{"compound": "PdPtGeSi", "space_group": "Pmn2_1, #31", "system": "SL with (m, n) = (2, 2)", "method": "PBE", "remark": "doubtful: it includes the strain energy of another functional's geometry", "formation energy [eV per atom]": -0.52}
{"compound": "TiNbCrN3", "space_group": "P-3m1", "method": "PBEsol", "volume [Å³ per atom]": 9.4}
{"compound": "Ag2Li4BiSb", "space_group": "P4/nmm", "system": "2 + 2 superlattice", "method": "PBEsol", "calculated band gap [eV]": 0.00}
{"compound": "MoSSe", "system": "nanosheet", "method": "PBE+D3(BJ)", "lattice constant a [Å]": 3.216, "mean distance to the nearest neighbour [Å]": 2.447, "height between the outermost atoms [Å]": 3.245}
{"compound": "ordered In0.75Ga0.25Te0.25Se0.25S0.5", "space_group": "P3m1, #156", "system": "SL with (m, n) = (3, 3)", "method": "PET-OMat-S+D3(BJ) (machine-learned potential)", "volume [Å³ per atom]": 28.0}
{"compound": "TaAsP", "space_group": "P4/mmm, #123", "system": "SL with (m, n) = (1, 1)", "method": "PET-OMAD-S (machine-learned potential)", "shear modulus (Hill average) [GPa]": 98.26, "Young's modulus (Hill average) [GPa]": 244.8}
{"compound": "ferroelectric lithium metaniobate", "method": "PET-OMat-S (machine-learned potential)", "volume [Å³ per atom]": 11.1, "lab value": "volume 10.62 Å³/atom (293 K, diffraction)"}
{"compound": "TiSnO4", "space_group": "I-4m2, #119", "system": "SL with (m, n) = (1, 1)", "method": "PBEsol", "mean electronic relative permittivity": 5.333, "long-wavelength refractive index (mean over directions)": 2.309, "birefringence (extraordinary less ordinary index)": -0.076}
{"compound": "WSeTe", "system": "nanosheet, two stacked monolayers, same orientation, tellurium over hollow sites", "method": "HSE06@PBE", "calculated band gap [eV]": 1.39}
{"compound": "PtSSe", "system": "nanosheet, bilayer, 180° twist, Se on top of Se", "method": "HSE06", "remark": "doubtful", "electron affinity [eV]": 5.07}
{"compound": "TaMo2", "space_group": "Fmmm, #69", "method": "rVV10", "density of states within about 0.4 eV of the Fermi level [states/eV per atom]": 0.563}
{"compound": "niobium(IV) sulfide", "system": "nanosheet, two stacked monolayers, same orientation, sulfur above deeper-lying sulfur", "method": "PBE+D3(BJ)", "density of states within about 0.2 eV of the Fermi level [states/eV per atom]": 0.578, "binding energy of the two layers [J/m²]": 0.567}
{"compound": "W6ReMo", "space_group": "Pmmm, #47", "system": "SL with (m, n) = (2, 2)", "method": "PBE", "density [g/cm³]": 17.79, "mean distance to the nearest neighbour [Å]": 2.598, "lattice constant a [Å]": 5.058, "lattice constant b [Å]": 5.059, "lattice constant c [Å]": 10.10, "mean distance from Mo to its 14 nearest neighbours [Å]": 2.937}
{"compound": "HfGeZr2O8", "space_group": "P1, #1", "system": "SL with (m, n) = (2, 2)", "method": "r2SCAN", "remark": "doubtful: it includes the strain energy of another functional's geometry", "formation energy [eV per atom]": -3.30}
{"compound": "ZrMoGe2Si2", "space_group": "Amm2", "method": "PBE+SOC", "calculated band gap [eV]": 0.00}
{"compound": "ordered Ga0.5Al0.5Sb0.5As0.5", "space_group": "Cm, #8", "system": "SL with (m, n) = (2, 2)", "method": "WC", "remark": "doubtful: it includes the strain energy of another functional's geometry", "formation energy [eV per atom]": -0.23}
{"compound": "MoTeSe", "space_group": "R3m", "method": "r²SCAN+rVV10", "remark": "doubtful: it includes the strain energy of another functional's geometry", "formation energy [eV per atom]": -0.49}
{"compound": "Ga3AlN2SbP", "space_group": "Cm, #8", "system": "SL with (m, n) = (1, 1)", "method": "MACE-MPA-0 (machine-learned potential)", "volume [Å³ per atom]": 18.4}
{"compound": "GaSbAl2N2As2", "space_group": "P3m1, #156", "system": "SL with (m, n) = (1, 1)", "method": "PBE", "remark": "doubtful: it includes the strain energy of another functional's geometry", "formation energy [eV per atom]": -0.03}
{"compound": "MgSnO3", "space_group": "R3m", "method": "PBEsol", "electron effective mass [electron masses]": 0.23}
{"compound": "Ga6As4BiSb", "space_group": "P-4m2", "system": "1 + 1 superlattice", "method": "MACE-MPA-0 (machine-learned potential)", "formation energy [eV per atom]": -0.23}
{"compound": "Zr2Ti2NbWN6", "space_group": "P3m1, #156", "system": "SL with (m, n) = (1, 1)", "method": "r2SCAN", "formation energy [eV per atom]": -1.44}
{"compound": "HfTiSe2TeS", "space_group": "P3m1", "system": "2 + 2 superlattice", "method": "LDA", "remark": "doubtful", "density of states within about 0.4 eV of the Fermi level [states/eV per atom]": 0.310}
{"compound": "ordered Rb2K0.5Na0.5AuO", "space_group": "P4/mmm, #123", "system": "SL with (m, n) = (1, 1)", "method": "PBEsol", "hole mass (harmonic mean over directions) [m_e]": 1.449, "shear modulus (Hill average) [GPa]": 11.62, "Young's modulus (Hill average) [GPa]": 29.20, "elastic constant C11 [GPa]": 42.33, "elastic constant C12 [GPa]": 6.08, "elastic constant C13 [GPa]": 8.92}
{"compound": "AlInGaP2As", "space_group": "Pmm2, #25", "system": "SL with (m, n) = (2, 2)", "method": "PBE", "density [g/cm³]": 4.101, "mean distance to the nearest neighbour [Å]": 2.435, "lattice constant a [Å]": 4.056, "lattice constant b [Å]": 12.14, "lattice constant c [Å]": 11.46, "mean distance from In to its 4 nearest neighbours [Å]": 2.575}
{"compound": "ordered HfGe0.5Si0.5O4", "space_group": "I-4, #82", "method": "RPBE", "electron effective mass [electron masses]": 1.24}
{"compound": "Ge2SnSiO8", "space_group": "P1", "system": "2 + 2 superlattice", "method": "MACE-MPA-0+D3(BJ) (machine-learned potential)", "volume [Å³ per atom]": 15.7}
{"compound": "Cd2ZnSeSTe", "space_group": "Pmn2_1, #31", "system": "SL with (m, n) = (2, 2)", "method": "HSE06@PBE", "calculated band gap [eV]": 1.18}
{"compound": "CdMgZn2Se2S2", "space_group": "P3m1", "system": "2 + 2 superlattice", "method": "LDA", "hole mass (harmonic mean over directions) [m_e]": 0.327}
{"compound": "Ni4GaGeAl2", "space_group": "P4/mmm", "system": "2 + 2 superlattice", "method": "PBE", "formation energy [eV per atom]": -0.45}
{"compound": "Sb2SeTe2", "system": "nanosheet, parallel-stacked bilayer, Te on top of Sb", "method": "PBE+D3", "remark": "doubtful", "electron affinity [eV]": 4.90}
{"compound": "Sn4SSe3", "space_group": "Pm", "method": "rev-vdW-DF2", "calculated band gap [eV]": 0.62, "lab value": "Sn4SSe3 (alloy, Pnma): band gap 0.99 eV (77 K)"}